Calculated properties

According to the study of doping limits (r2SCAN, against HSE06's band edges), K2P3 in Fddd has a n-type doping limit below the conduction-band bottom of -0.30 eV, a p-type doping limit above the valence-band top of -0.31 eV and a lower doping limit of -0.31 eV.

According to TASK, Ca2SnO4 in Pbam has a calculated excess of the least direct gap over the band gap in TASK of 0.00 eV.

At the r2SCAN level, Ti$_{2}$TaAlC$_{2}$ in P6$_{3}$/mmc, #194 shows a net magnetic moment of 0.00 μB per atom.

At the r2SCAN+rVV10 level, PbZrO$_{4}$ in I4$_{1}$/a, #88 shows a net magnetic moment of 0.00 μB per atom.

According to r2SCAN+rVV10, chalcopyrite ZnSnAs$_{2}$ has a bulk modulus of 65 GPa.

At the r2SCAN+rVV10 level, TiGeO$_{4}$ in P$\bar{4}$2$_{1}$m, #113 shows a shear modulus of 131 GPa and a Young's modulus of 334 GPa.

At the r2SCAN level, Ga$_{3}$W(NO$_{2}$)$_{4}$(NO$_{3}$)$_{16}$ in P1, #1 shows a formation energy of -0.40 eV per atom.

At the r2SCAN level, ThSnPo in P4/nmm, #129 shows a net magnetic moment of 0.00 μB per atom.

According to r2SCAN, Tl$_{2}$Cu$_{2}$SnS$_{4}$ in Ibam, #72 has a density of 6.28 g/cm³, an energy above competing phases of 35 meV/atom and a cohesive energy of 3.42 eV/atom.

At the r2SCAN level, Ti7In3 in C2/m shows a net magnetic moment of 0.00 μB per atom.

At the r2SCAN level, the (11-22) surface of Hf5Si3N in P63/mcm shows an adsorption energy of whole H2O in r2SCAN of -1.05 eV.

At the r2SCAN level, a NdPt(1 0 1) slab in Pnma, #62 shows a work function of 2.46 eV.

According to HSE06, HfTiO$_{4}$ in P$\bar{1}$, #2 has a calculated band gap of 4.92 eV. Measurements on HfTiO4 (orthorhombic, Pbcn) find an optical gap of 3.42 eV (film, as deposited, indirect allowed transition, XPS Hf:Ti 0.48:0.52, optical absorption).

At the r2SCAN level, the (010) surface of TiPtZn2 in Cmcm shows a work function of 4.31 eV.

At the a learned potential, harmonic, on a structure that the potential relaxed and DFT didn't level, K2TeS3 in P21/c shows a lowest optical phonon at Γ (negative if imaginary) by a learned potential of 32 cm⁻¹, a highest phonon at Γ without the LO shift by a learned potential of 380 cm⁻¹, a lowest phonon among the waves that double the cell (negative if imaginary) by a learned potential of 20 cm⁻¹, a most imaginary phonon (negative, or 0 if there is none) by a learned potential of 0 cm⁻¹, a top of the phonon spectrum by a learned potential of 386 cm⁻¹ and a mean phonon frequency by a learned potential of 163 cm⁻¹. Experimentally, it has a highest zone-centre phonon of 371 cm⁻¹ (far-infrared spectroscopy).

According to r2SCAN+rVV10, (H3O)4PtHfF12 in P-1 has a density of 3.86 g/cm³, an energy above competing phases of 36 meV/atom and a cohesive energy of 3.95 eV/atom.

At the r2SCAN+rVV10 level, Ho$_{5}$Sb$_{4}$Se in I4/m, #87 (remark: 100% if the elements aren't told apart) shows a share of the equilibrium shape on its main form of face of 66 %.

According to r2SCAN+rVV10, Mg$_{5}$Te$_{4}$Se in P3m1, #156 has a density of 3.71 g/cm³, an energy above competing phases of 19 meV/atom and a cohesive energy of 3.28 eV/atom.

At the the study of adsorption in HSE06+D4 (starting from r2SCAN+rVV10's structures) level, an AgMgInSe$_{3}$(0 1 0) slab in Cm, #8 (remark: at this coverage) shows an adsorption energy of H by HSE06+D4 of 1.16 eV.

According to r2SCAN0, α-SrSiO3 in C2/c has a calculated band gap of 7.54 eV.

According to r2SCAN+rVV10, Pt$_{2}$Au$_{3}$ in R$\bar{3}$m, #166 has a formation energy of 0.02 eV per atom.

According to r2SCAN, SrMg$_{2}$As$_{2}$ in P$\bar{3}$m1, #164 has a calculated band gap of 1.73 eV.

At the derived from the study of a defect (r2SCAN, against HSE06's band edges), and from the study of self-trapping (r2SCAN, with the carrier's self-interaction removed) level, hydrogen in an interstitial position ($\mathrm{H_{i}}$) in BaMgO$_{2}$ in P3$_{1}$21, #152 shows a cost of replacing a hole by a proton of -0.94 eV.

According to HSE06, Sr$_{2}$InRuO$_{6}$ in P2$_{1}$/c, #14 has a calculated least direct gap of 2.66 eV.

At the HSE06 level, LuGa(BO$_{3}$)$_{2}$ in R$\bar{3}$, #148 shows a formation energy of -2.72 eV per atom.

According to r2SCAN, CuAl$_{3}$P$_{2}$Se$_{2}$ in P$\bar{4}$m2, #115 has a formation energy of -0.74 eV per atom.

According to HSE06, AgMgGaTe$_{3}$ in C222$_{1}$, #20 has a volume of 31.8 Å³ per atom.

According to r2SCAN, LuNiGa$_{2}$ in Cmcm, #63 has a bulk modulus of 112 GPa.

At the r2SCAN level, Ti$_{2}$CSe in P6$_{3}$/mmc, #194 shows an elongation of the equilibrium shape of 1, a flatness of the equilibrium shape of 1.124, a share of the equilibrium shape on its main form of face of 42 %, a mean surface energy of the equilibrium shape of 1.52 J/m², a formation energy of a 5 nm particle of -1.055 eV per atom and a sphericity of the equilibrium shape of 0.92.

According to r2SCAN, a BiMg$_{2}$VO$_{6}$(1 3 0) slab in Cmcm, #63 has a semilocal electron affinity of 2.90 eV and a semilocal ionisation energy of 6.74 eV.

According to HSE06+TS, HfGeTe$_{4}$ in Cmc2$_{1}$, #36 (scheme: MBD-FI, parts: layers) has an exfoliation energy in HSE06+TS of 25.4 meV/Å².

At the HSE06 level, Au(SO$_{2}$)(AsF$_{6}$) in P2$_{1}$/c, #14 shows a calculated least direct gap of 2.84 eV.